First-principles data

Task: estimate the HSE06 result for CaMgCd2O4 [Cmmm, no. 65].
Answer: average bond length from Cd to its 6 closest atoms 2.312 Å

Q: What does HSE06 give for Pb2MgSSe2 [Imm2, no. 44]?
A: The cell volume per atom is 26 Å^3/atom.

Q: What does LDA (VWN) give for Ru2CuAl [P4/mmm, no. 123]?
A: The electronic density of states near the Fermi level (within about 0.2 eV) is 0.831 states/eV per atom.

Q: What does PBEsol give for Ga2SeS [R3m]?
A: The cell volume per atom is 19 Å^3/atom.

Task: estimate the HSE06+D3(BJ) result for V2O5 [P-1] (+2% uniaxial strain along [100], other dimensions held).
Answer: calculated minimum direct band gap 3.626 eV, strain energy Es 0.579 meV atom⁻¹ and uniaxial tensile stress (negative in compression) 0.705 GPa
Experimentally, unstrained V2O5 (Pmmn) has a smallest direct gap of 2.3 eV (powder, diffuse reflectance).

Q: What does CAM-B3LYP give for SnSe [P21/m]?
A: The calculated electronic band gap is 3.0 eV.
In the lab, SnSe (orthorhombic distorted rock salt) shows a band gap of 0.9 eV (300 K, indirect).

Q: What does SCAN give for CaPb3Se4 [Cmmm, no. 65]?
A: The cell volume per atom is 29 Å^3/atom.

Task: estimate the LDA result for Ge [I4/mmm, no. 139].
Answer: cell volume per atom 18 Å^3/atom
Experimentally, Ge (Fd-3m) has a volume of 22.63 Å³/atom (298 K, diffraction).

Q: What does DD-RSH-CAM give for InGa4PAs4 [R3m, no. 160] (-0.75% biaxial strain in the (0001) plane)?
A: The calculated minimum direct band gap is 0.930 eV.

Q: What does PBEsol give for BaSrHfS4 [P21/m, no. 11]?
A: The softest optical mode frequency at q = 0 (negative if unstable) is -62.31 cm-1, the direction-averaged optical dielectric constant is 5.072 and the polarization-averaged long-wavelength refractive index is 2.252.

Q: What does r2SCAN give for ordered Zn0.75Cd0.25O [Pm-3m, no. 221]?
A: The formation energy per atom is -1.4 eV per atom.

Task: estimate the Stillinger-Weber (force field) result for ZnHgSTe [Pmm2].
Answer: cell volume per atom 26 Å^3/atom

Q: What does PBEsol give for BaSnF6 [R-3m] (+2% uniaxial strain along [11-20], other dimensions held)?
A: The εs is 12.

Q: What does HSE06 give for MgGePAs [I212121]?
A: The calculated electronic band gap is 2.0 eV.

Task: estimate the r2SCAN+SOC result for ScAu4In [Cmmm, no. 65].
Answer: cell volume per atom 18 Å^3/atom

Task: estimate the RPA@r2SCAN result for MgAlNS [P4/mmm, no. 123].
Answer: formation energy per atom -0.9 eV per atom

Q: What does r2SCAN+rVV10 give for Ge2Sn2S3Te [Amm2, no. 38]?
A: The cell volume per atom is 24 Å^3/atom.

Task: estimate the PBEsol result for Cd2SnS3 [P-3m1, no. 164].
Answer: cell volume per atom 21 Å^3/atom

Q: What does r2SCAN give for LaWN3 [P21/m, no. 11]?
A: The calculated electronic band gap is 2.0 eV.
Measurements on LaWN3 (R3c) find a band gap of 1.2 eV (powder).

Q: What does PBEsol give for HfTiSi2S8 [I-4m2, no. 119] (-1.5% uniaxial strain along [100]) (remark: doubtful)?
A: The direction-averaged optical dielectric constant is 11.25 and the polarization-averaged long-wavelength refractive index is 3.354.

Task: estimate the PET-OMat-S (machine-learned potential) result for ZrNb2CN2 [Imm2, no. 44].
Answer: cell volume per atom 12 Å^3/atom

Task: estimate the SevenNet-0 (machine-learned potential) result for TaRu7 [P-6m2, no. 187].
Answer: bulk modulus B0 279 GPa

Q: What does BEEF-vdW give for LiO2Cl [Cmcm, no. 63] (at 2 GPa)?
A: The cell volume per atom is 14 Å^3/atom.
In the lab, LiO2Cl (P42/ncm) at ambient pressure shows a volume of 14.35 Å³/atom (293 K, diffraction).

Task: estimate the HSE06 result for RbBiSeTe [R3m] (remark: doubtful).
Answer: harmonic average of the effective mass of holes over crystal directions 1.271 m0